CsBO2 (R-3c): theory against experiment

### Volume
| source | value | notes |
|---|---|---|
| experiment | 18.71 Å³/atom | diffraction |
| r2SCAN+rVV10 | 18.21 Å³/atom | calculated |
| DFT-r2SCAN | 18.89 Å³/atom | calculated |

### Formation energy
| source | value | notes |
|---|---|---|
| experiment | -972 kJ/mol, or -2.519 eV/atom | formation enthalpy, 298 K |
| experiment | -966 kJ/mol, or -2.5 eV/atom | formation enthalpy, single crystal, effusion mass spectrometry |
| experiment | -976.8 kJ/mol, or -2.531 eV/atom | formation enthalpy, 298.15 K, solution calorimetry |
| DFT-r2SCAN | -2.429 eV/atom | calculated |
| r2SCAN+rVV10 | -2.47 eV/atom | calculated |